{"formula": "monoclinic NaMn₃AsTe₂", "sg": "P2₁/m, No. 11", "xc": "r²SCAN", "density [g/cm^3]": 4.46, "cohesive energy [eV/atom]": 3.25}
{"formula": "orthorhombic Ba₃SrCuO₅", "sg": "Cmcm, No. 63", "xc": "r²SCAN", "average volume per atom [Å³ per atom]": 18.6}
{"formula": "NiMn2GeO6", "sg": "R3", "xc": "r2SCAN+U", "density [g/cm^3]": 5.74}
{"formula": "rhombohedral CrO(OH)", "sg": "R3m, No. 160", "xc": "r2SCAN+rVV10", "density [g/cm^3]": 4.13, "energy above the convex hull of competing phases [meV/atom]": 19, "cohesive energy [eV/atom]": 4.91, "lab value": "CrO(OH) (bracewellite, Pnma): density 4.286 g/cm³ (X-ray density)"}
{"formula": "triclinic BaFeSi₂O₆", "sg": "P1̄, No. 2", "xc": "r2SCAN+U", "largest local moment [Bohr magnetons]": 3.44, "saturation magnetization [T]": 0.00, "energy of the lowest non-ferromagnetic order relative to the ferromagnetic state [meV per magnetic atom]": -29}
{"formula": "Na5VO4(SO4)", "sg": "P21", "case": "gap: HSE06, wavelength: 589, thickness: 500", "xc": "an independent-particle absorption spectrum (r2SCAN, shifted to HSE06's gap)", "calculated absorption onset offset E_onset − Eg [eV]": 0.00, "589 nm refractive index": 1.60, "birefringence at 589 nm": 0.010}
{"formula": "LaAuAl", "sg": "Pnma", "xc": "PBEsol", "formation energy from the elements [eV/atom]": -0.75}
{"formula": "hexagonal Ra₂LuNbO₆", "sg": "P6₃mc, No. 186", "xc": "r²SCAN", "density [g/cm^3]": 8.24, "energy above the convex hull of competing phases [meV/atom]": 88, "cohesive energy [eV/atom]": 6.32}
{"formula": "Ba2TaReO6", "sg": "Fm-3m", "xc": "r²SCAN", "density [g/cm^3]": 9.10, "energy above the convex hull of competing phases [meV/atom]": 99, "cohesive energy [eV/atom]": 6.43, "D(EF) [per eV per atom]": 0.12}
{"formula": "CuReO4", "sg": "C2/c", "xc": "r²SCAN", "average volume per atom [Å³ per atom]": 12.2}
{"formula": "rhombohedral SbF₃", "sg": "R3m, No. 160", "xc": "r2SCAN+D4", "calculated band-gap energy [eV]": 5.76, "lab value": "SbF3 (Ama2): optical gap 4.3 eV (UV-vis-NIR absorption edge)"}
{"formula": "CoCr2Br6", "sg": "Pnn2", "xc": "r2SCAN+U+rVV10", "largest local moment [Bohr magnetons]": 3.58, "saturation magnetization [T]": 0.26, "energy of the lowest non-ferromagnetic order relative to the ferromagnetic state [meV per magnetic atom]": -19.5}
{"formula": "Rb2TiVF6", "sg": "C2/m", "xc": "r2SCAN+U", "remark": "the magnetic order is undecided", "net magnetic moment μ [μB per atom]": 0.10}
{"formula": "wurtzite-derived Mg₂PN₃", "xc": "PBE", "average volume per atom [Å³ per atom]": 11.1, "lab value": "volume 10.87 Å³/atom (diffraction)"}
{"formula": "orthorhombic perovskite DyNiO₃", "xc": "PBE", "modulus of elasticity in shear [GPa]": 72, "Young's modulus of elasticity [GPa]": 190}
{"formula": "C2H7N", "sg": "P21/c", "xc": "diffusion Monte Carlo on cohesion (with LDA's fixed nodes)", "DMC cohesive energy [eV/atom]": 3.89}
{"formula": "tetragonal Zr₄NiAg", "sg": "I422, No. 97", "xc": "r²SCAN", "modulus of elasticity in shear [GPa]": 15, "Young's modulus of elasticity [GPa]": 43}
{"formula": "NaAgF2", "sg": "P63/mmc", "xc": "HSE06", "calculated band-gap energy [eV]": 3.48}
{"formula": "trigonal MgSO₄", "sg": "P3₁21, No. 152", "xc": "PBE", "density [g/cm^3]": 2.21, "cohesive energy [eV/atom]": 4.75, "lab value": "MgSO4 (orthorhombic): density 2.908 g/cm³ (calculated crystallographic density); MgSO4 (phase not stated): cohesive energy 2708.1 kJ/mol (enthalpy of atomisation at 298 K)"}
{"formula": "triclinic PdSe₆I₂", "sg": "P1̄, No. 2", "xc": "HSE06", "calculated band-gap energy [eV]": 1.22}
{"formula": "Ra2LaBiO6", "sg": "C2/m", "xc": "r2SCANh", "calculated direct band gap [eV]": 3.69, "density [g/cm^3]": 8.53, "energy above the convex hull of competing phases [meV/atom]": -101}
{"formula": "monoclinic AgBiSeBr₂", "sg": "C2/m, No. 12", "xc": "HSE06+D3", "net magnetic moment μ [μB per atom]": 0.00}
{"formula": "tetragonal VWFe", "sg": "I4mm, No. 107", "xc": "r²SCAN", "average volume per atom [Å³ per atom]": 13.6}
{"formula": "MgPt3", "sg": "Pm-3m", "xc": "the RPA on formation and cohesion (on PBEsol's orbitals)", "formation energy in the random phase approximation [eV/atom]": -0.60, "lab value": "formation enthalpy -178 kJ/mol (powder, 298 K, solution calorimetry in tin)"}
{"formula": "GdPt2Sn", "sg": "P63/mmc", "xc": "PBE", "formation energy from the elements [eV/atom]": -0.97}
{"formula": "NaGaO2", "sg": "Fd-3m", "xc": "r²SCAN", "modulus of elasticity in shear [GPa]": 95, "Young's modulus of elasticity [GPa]": 235}
{"formula": "cubic EuPb₃", "sg": "Pm3̄m, No. 221", "xc": "r²SCAN", "density [g/cm^3]": 10.71, "energy above the convex hull of competing phases [meV/atom]": -96, "cohesive energy [eV/atom]": 3.15, "D(EF) [per eV per atom]": 0.27}
{"formula": "monoclinic Cs₂PtTe₃", "sg": "C2/m, No. 12", "xc": "HSE06", "calculated band-gap energy [eV]": 0.00}
{"formula": "tetragonal TmWIr₆", "sg": "P4/mmm, No. 123", "xc": "r²SCAN", "density [g/cm^3]": 20.61, "D(EF) [per eV per atom]": 0.468}
{"formula": "orthorhombic PtPoO₄", "sg": "Pbcn, No. 60", "xc": "r2SCAN+rVV10", "net magnetic moment μ [μB per atom]": 0.00}
{"formula": "orthorhombic LiBeBrCl₂", "sg": "Cmc2₁, No. 36", "xc": "PBE", "energy above the convex hull of competing phases [meV/atom]": 22}
{"formula": "KNaCdTe2", "sg": "I-4m2", "xc": "HSE06", "calculated direct band gap [eV]": 1.78}